DFT results

formula	symmetry	case	functional	remark	result	lab value
YInAl2N4	C2/m	-	PBEsol	-	bulk modulus B 203 GPa	-
Li2MgSi2O6	R-3, rhombohedral	at 12 GPa	PBE	-	mean atomic volume 8.2 Å^3/atom	-
CdCl2	R-3m, rhombohedral	under biaxial strain of +1% in the (0001) plane	HSE06@PBE	-	calculated E_g^dir 4.801 eV	unstrained CdCl2 (R-3m): band gap = 6.4 eV (single crystal, near-normal-incidence reflectance)
HfTe5	Cmcm, orthorhombic	+2% (010) biaxial strain, out-of-plane dimension fixed	PBE+D3(BJ)	-	avg. NN distance r_NN 2.894 Å; shortest Te–neighbor distance in the first coordination shell 2.779 Å; longest Te bond length in the first coordination shell 3.571 Å	-
3C-SiC	F-43m, cubic	-	PBE+D3(BJ)	-	formation energy -0.29 eV/atom	formation enthalpy = -65.3 kJ/mol (β, cubic, 298 K)
rutile TiO2	-	-	GW (G0W0 from PBE)	-	calculated band-gap energy 3.09 eV	band gap = 3.05 eV (rutile)
WVO4	I-4m2	-	LAK	-	electronic DOS in a window of about ±0.2 eV centered on the Fermi energy 0.400 states/eV per atom; spin polarization near the Fermi level 85.04 %; maximum site-projected spin moment 2.103 Bohr magnetons	-
Zr2Mo2C3Si	P63mc	-	r2SCAN+rVV10	-	electronic DOS in a window of about ±0.4 eV centered on the Fermi energy 0.360 states/eV per atom	-
Sc2GaAl3N6	P3m1, trigonal	-	rSCAN	-	electron effective mass 0.52 m_0	-
Cu2BC2	I4/mmm, tetragonal	fixed Li2BC2 cell	PBE	-	electronic DOS in a window of about ±0.2 eV centered on the Fermi energy 0.342 states/eV per atom	-
Rb6TlAlO6	Cm, monoclinic	-	PBE	-	electron effective mass 0.50 m_0	-
PtNiCu2Al4	Pmmm, orthorhombic	-3% (001) biaxial strain, out-of-plane dimension fixed	r2SCAN+rVV10	-	electronic DOS in a window of about ±0.2 eV centered on the Fermi energy 0.225 states/eV per atom	-
AsSbSTe2	-	nanosheet	HSE06+D3(BJ)	doubtful: the k-points may have missed a band edge, or a crossing of bands	calculated E_g^dir 1.524 eV	-
rock salt HgSe	-	-	PET-OMat-S (machine-learned potential)	-	bulk modulus B 53 GPa	HgSe (zincblende, F-43m): bulk modulus = 51.7 GPa
NiCuIn3	P3m1	-1.5% uniaxial strain along [1-100], other dimensions held	PBEsol	-	avg. NN distance r_NN 2.619 Å; shortest Cu–neighbor distance in the first coordination shell 2.630 Å; longest Cu bond length in the first coordination shell 2.964 Å	-
ScNbH2	Pmmm, orthorhombic	-	PBE	without LO-TO splitting	highest-frequency Γ mode without LO–TO splitting 1406 cm^-1	-
Ga2TeSe	R3m, rhombohedral	under biaxial strain of +2% in the (0001) plane	PBE+D3(BJ)	-	lattice strain perpendicular to the (0001) planes -1.490 %	-
beta-WB	-	[001] axis strained uniaxially by -0.75%	r2SCAN	-	mean atomic volume 10.3 Å^3/atom	unstrained WB (I41/amd): volume = 10.27 Å³/atom (diffraction)
TaWMoSi6	Cm, monoclinic	[100], [010] shear strain component = +4.5%	PBEsol	-	calculated band-gap energy 0.00 eV	-
RuSi2	Fm-3m, cubic	fixed CoSi2 cell	PBEsol	-	electronic DOS in a window of about ±0.2 eV centered on the Fermi energy 0.579 states/eV per atom; mean carrier speed at the Fermi energy 6.665 10⁵ m/s	-
Ga3AlP4	Cm, monoclinic	under biaxial strain of -1.5% in the (001) plane	PBE	-	calculated E_g^dir 1.366 eV	-
In3Al5N8	Cm, monoclinic	-	PBEsol	-	formation energy -0.89 eV/atom	-
TlGaTe2	-	nanosheet, +1.5% in-plane uniaxial strain perpendicular to the shortest lattice vector	HSE06@PBE	doubtful	ionization energy 5.06 eV	-
Ag2SnWS6	R3, rhombohedral	-	MACE-MPA-0 (machine-learned potential)	-	formation energy -0.17 eV/atom	-